DFT results

Ba5P2OSe [P4/mmm, tetragonal]; WC; hole effective mass (harmonic mean over directions) 0.287 m_e
Na2SrSe2 [P-3m1]; r²SCAN; atomic volume 27.7 A^3/atom
Co2Pd3Ni3 [Pm]; HSE06; net magnetization 1.01 Bohr magnetons per atom
MgCoNi3O8 [R-3m, rhombohedral]; HSE06; formation enthalpy -1.14 eV atom⁻¹
V2Pt2Se5Te3 [P3m1], spins alternating (0001) planes; mBEEF (remark: doubtful: it includes the strain energy of another functional's geometry); ΔE with respect to the FM-initialized state -2.84 meV per V atom
Sc2TiO [P6_3/mmc, hexagonal], under biaxial strain of -1% in the (0001) plane; GGA-PBEsol; atomic volume 15.2 A^3/atom
Nb2TaVGe2 [Immm, orthorhombic]; MACE-MPA-0 (machine-learned potential); bulk modulus 175 GPa
Pb7SnSe8 [Fm-3m, cubic]; r²SCAN; calculated minimum direct energy gap 0.211 eV
SrLiSb [P6_3/mmc, hexagonal]; GGA-PBEsol; atomic volume 27.2 A^3/atom [experimental value: SrLiSb (Pnma): volume = 27.29 Å³/atom (diffraction)]
C8H14O4 [P1, triclinic], pressure: 0.5 GPa; rVV10; distance from C to its farthest first-shell neighbor 1.540 Å; relative change in volume ΔV/V0 -3.232 %
Sc5Bi4S [I4/mmm, tetragonal], lattice parameters set to Sc5Sb4S values; GGA-PBEsol; bulk modulus 87 GPa
ordered Mg0.5Cd0.5In2Se4 [R3m, rhombohedral]; HSE06 (remark: doubtful); hole effective mass (harmonic mean over directions) 0.665 m_e